First-principles data

Calculations on L12-structured Al3Zr with the Zr-richness parameter set to 0.8 with PBE (five facets) yield a share of {100} facets of 6.93 %, a share of the leading facets of 93.1 %, a mean work function of 4.36 eV and a mean surface stress of 2.56 N/m. With r2SCAN meta-GGA, we obtain for Hf2WB6 (space group R-3m) a volume of 9 Å³/atom. When GeTe (Fm-3m) is measured, the volume is 27.27 Å³/atom (diffraction). With r2SCAN+D4, we obtain for GeTe (space group Pnma) a volume of 28 Å³/atom. With r2SCAN meta-GGA, we obtain for the NiGaSi(211) surface (space group F-43m) (spin-restricted) a surface energy of 1.7 J/m2. Calculations on La2BiI2 (space group P-3m1) with rev-vdW-DF2 yield a density of 6.18 g/cm³, an energy above competing phases of -7 meV/atom and a states at Fermi level of 0.44 per eV per atom. Calculations on RaAl3 (space group Cmcm) with r2SCAN meta-GGA yield a volume of 28 Å³/atom. With HSE06+D3, we obtain for Tl2BeSe2 (space group Ibam) a net moment of 0.0 μB/atom. Calculations on Tb2LuPt (space group Pnma) with r2SCAN meta-GGA yield a density of 10.53 g/cm³, an energy above competing phases of 36 meV/atom and a states at Fermi level of 1.00 per eV per atom.